ordered Ba0.5Ca0.5ReH9 (P-3m1), uniaxially strained by +1.2% along [0001]
functional: DFT-PBE
volume per atom: 9 Å^3/atom

TaNb2C3 (tantalum niobium carbide) (Amm2)
functional: DFT-PBE
volume per atom: 12 Å^3/atom

ordered CsSnCl1.5Br1.5 (P-4m2), uniaxially strained by +1.2% along [100]
functional: MACE-MPA-0+D3(BJ) (machine-learned potential)
volume per atom: 37 Å^3/atom

ordered Mg0.5Zn0.5S0.625Se0.375 (R3m)
functional: PET-OMat-S (machine-learned potential)
volume per atom: 23 Å^3/atom

rock-salt HfN (Fm-3m)
functional: PW91
volume per atom: 12 Å^3/atom
measured: volume 11.53 Å³/atom (diffraction)

HfNiSi (F-43m)
functional: DFT-PBEsol
volume per atom: 16 Å^3/atom

ordered Hf0.25Ti0.75O2 (Cm)
functional: GFN1-xTB (tight binding)
volume per atom: 11 Å^3/atom

Pb3S2Se (P31m)
functional: DFT-PBEsol
volume per atom: 33 Å^3/atom

intermetallic CeZn5 (P6/mmm), -1.2% equibiaxial strain in (11-20)
functional: DFT-PBEsol
volume per atom: 16 Å^3/atom
measured: unstrained CeZn5 (P6/mmm): volume 18.06 Å³/atom (diffraction)

CoPtPd2Si4 (cobalt platinum palladium silicide) (Pm)
functional: MACE-MPA-0 (machine-learned potential)
volume per atom: 14 Å^3/atom

InAsOF5 (C2/m)
functional: SevenNet-0 (machine-learned potential)
volume per atom: 15 Å^3/atom

MgI2 (magnesium iodide) (R-3m), -1.5% equibiaxial strain in (0001)
functional: r²SCAN+rVV10
volume per atom: 34 Å^3/atom
measured: unstrained MgI2 (P-3m1): volume 34.18 Å³/atom (150 K, diffraction)

TiNb2Mo3N6 (titanium niobium molybdenum nitride) (P3m1)
functional: DFT-r2SCAN
volume per atom: 10 Å^3/atom

Ag3Sb (Pmm2), -1% uniaxial strain along [001]
functional: DFT-PBEsol
volume per atom: 19 Å^3/atom
measured: unstrained Ag3Sb (Pmm2): volume 18.93 Å³/atom (diffraction)

CuAgBrI (R3m)
functional: PBE+D3(BJ)
volume per atom: 29 Å^3/atom

CaSnNCl (R3m)
functional: PBE+D3(BJ)
volume per atom: 21 Å^3/atom